Calculated properties

When MgY2Ag (P4/mmm) is calculated with HISS, the cell volume per atom is 26.0 A^3/atom. When rock-salt BaO (Fm-3m) (-1% biaxial strain in the (001) plane) is calculated with rigid-ion Morse (force field) (remark: without LO-TO splitting), the highest phonon wavenumber at q = 0 (without LO–TO splitting) is 291 cm⁻¹. In experiments on unstrained BaO (Fm-3m), the highest zone-centre phonon is 146 cm⁻¹ (infrared TO mode). When ordered Ba0.25Ca0.75S (P4/mmm) is calculated with LDA, the ΘD (elastic) is 379.9 K. When Pt2NiZn (Cmmm) is calculated with vdW-DF2, the DOS within ~0.2 eV of EF is 1.131 states/eV per atom, the avg. Fermi velocity vF is 2.978 10⁵ m/s, the free-carrier plasma energy averaged over all directions is 5.105 eV and the directionally averaged resistivity–mean free path product is 7.387 10⁻¹⁶ Ω m². When Hf2ZrN4 (C2/m) is calculated with HSE06, the computed energy band gap is 1.83 eV. We ran PET-MAD-S 1.6 (machine-learned potential) on Li3F2Cl (P-3m1) and found that its cell volume per atom is 10.9 A^3/atom. When Ba2Cu2Cd2S5 (C2/m) is calculated with r2SCAN+D4, the cell volume per atom is 22.8 A^3/atom. When MgPb2Zn2Se5 (I-4m2) is calculated with LAK (remark: doubtful: it includes the strain energy of another functional's geometry), the formation energy per atom is -0.80 eV atom⁻¹.